Computed values

* ordered ZnTe₀.₂Se₀.₈ (001) surface (space group I-4m2), terminated by half a plane of Zn over Se, Zn, Se, Zn, Se, Zn and Te, from the bulk band edges: r²SCAN electron affinity 3.8 eV
* CaVO3 (space group C2/m): r²SCAN energy of formation -3.0 eV/atom
* Mn₂FeAl₃ (space group P4/mmm), neutral aluminum vacancy, Wyckoff position 2h (0.5, 0.5, 0.17), in the Al-rich limit: r²SCAN (remark: ends as Fe on Al's site beside a vacancy of Fe) defect formation energy 1.9 eV
* C₁₀H₈Cl₂N₂OPb (space group C2): r²SCAN+rVV10 volume 12 Å³/atom; vs experimental value: volume = 12.71 Å³/atom (293 K, diffraction)
* InAl3Sb4 (space group P-43m), (100) surface, ending in Al (out of InAl) over 2 Sb, from the bulk band edges: HSE06 electron affinity 4.0 eV
* β-iron disilicide, indium substituting for silicon, Wyckoff site 16g, x = 0.13, y = 0.23, z = 0.45: r²SCAN with HSE06 band edges transition level above valence band (0/-1) 0.36 eV, transition level below conduction band (0/-1) 1.23 eV
* indium tribromide (space group R-3), zirconium substituting for indium: r²SCAN+rVV10 with HSE06 band edges zero phonon line (hole capture at charge 0) 2.97 eV, relaxation energy (hole capture at charge 0) 0.48 eV, mean phonon energy (hole capture at charge 0) 19 meV, lower bound on the Huang Rhys factor (hole capture at charge 0) 25.0, classical barrier to nonradiative capture (hole capture at charge 0) 3.17 eV, emission peak if radiative (hole capture at charge 0) 2.48 eV
* Be₂Ge₂AsP₃ (space group C2), aluminum substituting for germanium, at the allowed chemical potentials that minimize its formation energy: r²SCAN with HSE06 band edges formation energy with Fermi level in mid gap 0.11 eV